DFT results

When silver zinc fluoride (Ag₃Zn₂F₈) (space group #12) is calculated with PET-MAD-S 1.6 (machine-learned potential), the shear modulus (Hill average) is 11.08 GPa, the Young's modulus (Hill average) is 29.90 GPa, the Poisson's ratio (Hill average) is 0.349, the longitudinal speed of sound in a polycrystal is 2.982 km/s, the transverse speed of sound in a polycrystal is 1.436 km/s and the elastic Debye temperature is 197.5 K. We ran MACE-MPA-0 (machine-learned potential) on Hg₂Ge₂PAs₃ (space group #5) and found that its energy of formation is 0.05 eV/atom. We ran B1WC on Cd-site Zn in cinnabar-phase CdTe (substituted fraction x = 1/12) and found that its calculated widest gap near the Fermi level is 0.823 eV and its calculated gap between filled and empty levels is 0.823 eV. When undoped CdTe (F-43m) is measured, the band gap is 1.44 eV (298 K). We ran LDA on a neutral Pb interstitial in barium titanium lead oxide (Ba₃Ti₂PbO₉) (space group #38) (supercell of 30 atoms) (remark: doubtful: the moment doesn't fit the electron count, so bands are partly filled on this k-mesh) and found that its calculated gap between filled and empty levels is 0.000 eV. We ran r2SCAN+D3(BJ)-ATM on a neutral As vacancy in Al2BP2As (space group P3m1) (54-atom cell) and found that its net spin moment of the cell is 1 μB and its largest spin moment on one atom is 0.174 μB. We ran PBEsol on barium ruthenium germanide (BaRu₂Ge₂) (space group #70) and found that its volume is 21.0 Å³/atom. We ran LDA on CdO (space group Fm-3m) and found that its volume is 12.7 Å³/atom. As measured, CdO (Fm-3m) has a volume of 12.95 Å³/atom (diffraction). We ran PBEsol on intermetallic AgCu₆ (010) (space group #71) (slab thickness = 5.2 Å) and found that its density of states within about 0.2 eV of the Fermi level is 0.354 states/eV per atom. When nickel tin antimonide (Ni₂SnSb) (space group #187) is calculated with OFR2 (remark: doubtful: it includes the strain energy of another functional's geometry), the energy of formation is -0.30 eV/atom. When a (101̄0)-oriented slab of titanium cobalt germanide (TiCoGe) (film thickness ~10 Å, plane indexed on the ordered lattice, Ni replacing the outermost Co atoms) is calculated with HSE06, the work function is 4.96 eV. When Zr-site Hf in zirconium iron silicide (Zr₂Fe₃Si) (space group #194) (8.33% Hf doping) is calculated with PBEsol, the lattice constant a is 4.920 Å, the lattice constant c is 7.920 Å, the mean distance from the doped site to its 16 nearest neighbours is 2.895 Å and the change in volume per atom is -0.116 %. We ran r2SCAN on KZnP (space group P-6m2) and found that its calculated widest gap near the Fermi level is 1.215 eV and its calculated gap between filled and empty levels is 1.215 eV. When AgSbO₂ (space group #11) is calculated with HSE06+BSE, the binding energy of the lowest direct exciton is 0.319 eV. We ran HSE06 on Sn-site Pb in intermetallic Ti₃Sn (space group #221) (substituted fraction x = 1/8) and found that its density of states within about 0.4 eV of the Fermi level is 0.905 states/eV per atom. We ran PET-MAD-S 1.6 (machine-learned potential) on a neutral Te vacancy (site 2 of 2) in strontium palladium telluride (SrPdTe) (space group #187) (supercell size: 36 atoms, reference: pure elements) and found that its defect formation energy is 3.67 eV. We ran PBEsol on Sn-site Ga (6-fold site) in intermetallic Nb₁₀Sn₇ (space group #162) (substituted fraction x = 1/14) and found that its density of states within about 0.4 eV of the Fermi level is 0.626 states/eV per atom. When a neutral Al-on-Cu antisite in intermetallic Rh₃CuAl₄ (space group #47) (supercell of 32 atoms) is calculated with r2SCAN, the mean outward shift of the defect site's first shell of neighbours is 0.090 Å and the largest shift of a host atom is 0.136 Å. When a neutral Mn vacancy (site 2 of 2) in chromium manganese sulfide (CrMn₃S₆) (space group #148) (supercell size: 30 atoms, reference: pure elements) is calculated with PBEsol, the defect formation energy is 1.94 eV. We ran HSE06 on intermetallic Pt₃Zn₂ (110) (space group #123) (slab thickness = 4.0 Å) and found that its calculated band gap is 0.00 eV. We ran r2SCAN on nickel indium antimonide (Ni₆InSb) (space group #123) and found that its lattice constant a is 3.690 Å and its lattice constant c is 7.377 Å. We ran PBEsol on a neutral Mg vacancy in MgSc2Zn (space group P4/mmm) (32-atom cell, from the pure elements) and found that its defect formation energy is 1.74 eV. When Zn₅S₂SeTe₂ (100) (space group #119) (slab thickness = 8.1 Å) is calculated with r2SCAN+rVV10, the surface energy is 0.48 J/m2. When the (110) surface of HoVO4 (space group I41/amd) (5.0 Å film) is calculated with HSE06, the largest spin moment on one atom is 3.937 μB. We ran PBEsol+DMFT on intermetallic Mn₂CoCuZn₄ (space group #47) and found that its largest lasting moment of a d shell in the paramagnet is 3.133 μB and its largest instantaneous moment of a d shell is 3.333 μB.